Q: What does DFT-r2SCAN give for CsScO₂ [P6₃/mmc] (remark: without LO-TO splitting)?
A: The highest-frequency Γ mode without LO–TO splitting is 569 cm-1.

Q: What does PET-MAD-S 1.6 (machine-learned potential) give for MoAlN₂ [P3m1] (remark: without LO-TO splitting)?
A: The highest-frequency Γ mode without LO–TO splitting is 822 cm-1.

Q: What does DFT-PBEsol give for CdIn₄Bi₄S [R3m] (remark: without LO-TO splitting)?
A: The highest-frequency Γ mode without LO–TO splitting is 272 cm-1.

Q: What does DFT-HSE06 give for KNaTeBr₄Cl₂ [C2] (remark: without LO-TO splitting)?
A: The highest-frequency Γ mode without LO–TO splitting is 253 cm-1.

Task: estimate the DFT-r2SCAN result for Pb₃ZnS₄ [P4/mmm] (remark: without LO-TO splitting).
Answer: highest-frequency Γ mode without LO–TO splitting 325 cm-1

Q: What does DFT-PBEsol give for ZnTl₂SiSe₄ [I4̄2m] (remark: without LO-TO splitting)?
A: The highest-frequency Γ mode without LO–TO splitting is 401 cm-1.

Q: What does DFT-r2SCAN give for MgGa₂Se₄ [I4̄2m] (remark: without LO-TO splitting)?
A: The highest-frequency Γ mode without LO–TO splitting is 292 cm-1.

Task: estimate the DFT-HSE06 result for TaPtGe [P2₁/m] (at the lattice parameters of VPtGe) (remark: without LO-TO splitting).
Answer: highest-frequency Γ mode without LO–TO splitting 291 cm-1

Task: estimate the HSEsol result for TiMoVCrC₂ [P4mm] (remark: without LO-TO splitting).
Answer: highest-frequency Γ mode without LO–TO splitting 757 cm-1

Q: What does PBEsol+U give for Mg₂ZrO₄ [C2/m] (remark: without LO-TO splitting)?
A: The highest-frequency Γ mode without LO–TO splitting is 705 cm-1.

Task: estimate the PET-OMAD-S (machine-learned potential) result for AlScIn₂N₄ [Cm] (remark: without LO-TO splitting).
Answer: highest-frequency Γ mode without LO–TO splitting 616 cm-1

Task: estimate the CHGNet 0.3.0 (machine-learned potential) result for Si₃C [P3̄m1] (remark: doubtful: it relaxed to a cell whose proportions differ from the given one's by over 8%; without LO-TO splitting).
Answer: highest-frequency Γ mode without LO–TO splitting 661 cm-1

Task: estimate the Stillinger-Weber (force field) result for wurtzite CdSe [P6₃mc] ((101̄0) plane strained biaxially by +1%) (remark: without LO-TO splitting).
Answer: highest-frequency Γ mode without LO–TO splitting 257 cm-1

Q: What does PET-OMat-S (machine-learned potential) give for B2 CoFe [Pm3̄m] ((111) plane strained biaxially by -2%) (remark: without LO-TO splitting)?
A: The highest-frequency Γ mode without LO–TO splitting is 258 cm-1.

When unstrained LiO (P63/mmc) is measured, the highest zone-centre phonon is 790 cm⁻¹ (powder, Raman).
Task: estimate the DFT-PBEsol result for hexagonal LiO [P6₃/mmc] (sheared by +4.5% between the [0001] and [112̄0] axes) (remark: without LO-TO splitting).
Answer: highest-frequency Γ mode without LO–TO splitting 826 cm-1

Task: estimate the MACE-MPA-0 (machine-learned potential) result for CrB-type ZrSi (remark: without LO-TO splitting).
Answer: highest-frequency Γ mode without LO–TO splitting 356 cm-1

Q: What does DFT (LDA) give for CaZnGa3 [I-4m2] (remark: without LO-TO splitting)?
A: The highest-frequency Γ mode without LO–TO splitting is 259 cm-1.

Task: estimate the HISS result for Ag3SO4F [P-43m] (at 4 GPa) (remark: without LO-TO splitting).
Answer: highest-frequency Γ mode without LO–TO splitting 1153 cm-1

Q: What does DFT-r2SCAN give for Cd5SeTe4 [R3m] (-2% biaxial strain in the (0001) plane) (remark: without LO-TO splitting)?
A: The highest-frequency Γ mode without LO–TO splitting is 187 cm-1.

When LaCuO2 (R-3m) is measured, the highest zone-centre phonon is 652 cm⁻¹ (3-layer polytype, powder, Raman).
Q: What does DFT-r2SCAN give for delafossite LaCuO₂ (remark: without LO-TO splitting)?
A: The highest-frequency Γ mode without LO–TO splitting is 652 cm-1.

Task: estimate the PET-OMAD-S (machine-learned potential) result for La₆SbAs₃Se₂ [C2] (at the lattice parameters of Y₆SbAs₃Se₂) (remark: without LO-TO splitting).
Answer: highest-frequency Γ mode without LO–TO splitting 225 cm-1

Task: estimate the PBEsol+SOC result for MgHfPtZn [F4̄3m] (remark: without LO-TO splitting).
Answer: highest-frequency Γ mode without LO–TO splitting 273 cm-1

Q: What does vdW-DF3-opt2 give for CaYS₂ [P4/mmm] (remark: without LO-TO splitting)?
A: The highest-frequency Γ mode without LO–TO splitting is 304 cm-1.

Task: estimate the DFT-PBEsol result for Rh₂ZnAl [Fm3̄m] (remark: without LO-TO splitting).
Answer: highest-frequency Γ mode without LO–TO splitting 305 cm-1

Q: What does DFT-PBEsol give for B₃P₂N [P3m1] (remark: without LO-TO splitting)?
A: The highest-frequency Γ mode without LO–TO splitting is 1097 cm-1.

Q: What does PET-OMAD-S (machine-learned potential) give for ReB2-type RuB₂ (+1% strain applied along the [0001] axis) (remark: without LO-TO splitting)?
A: The highest-frequency Γ mode without LO–TO splitting is 718 cm-1.

Task: estimate the DFT-PBEsol result for RbF₂ [I4/mmm] (remark: without LO-TO splitting).
Answer: highest-frequency Γ mode without LO–TO splitting 423 cm-1

Q: What does r²SCAN+D3(BJ) give for TeSbI [P3m1] (remark: without LO-TO splitting)?
A: The highest-frequency Γ mode without LO–TO splitting is 181 cm-1.

Q: What does DFT-r2SCAN give for L10 VPt ((100) plane strained biaxially by +1.5%) (remark: without LO-TO splitting)?
A: The highest-frequency Γ mode without LO–TO splitting is 211 cm-1.

Task: estimate the MACE-MPA-0 (machine-learned potential) result for BeCdSSe [P3m1] (remark: without LO-TO splitting).
Answer: highest-frequency Γ mode without LO–TO splitting 517 cm-1

Task: estimate the DFT-HSE06 result for ScHfRuCu [F4̄3m] (remark: without LO-TO splitting).
Answer: highest-frequency Γ mode without LO–TO splitting 245 cm-1

Task: estimate the rev-vdW-DF2 result for AgCu2AsS4 [I-42m] (remark: without LO-TO splitting).
Answer: highest-frequency Γ mode without LO–TO splitting 311 cm-1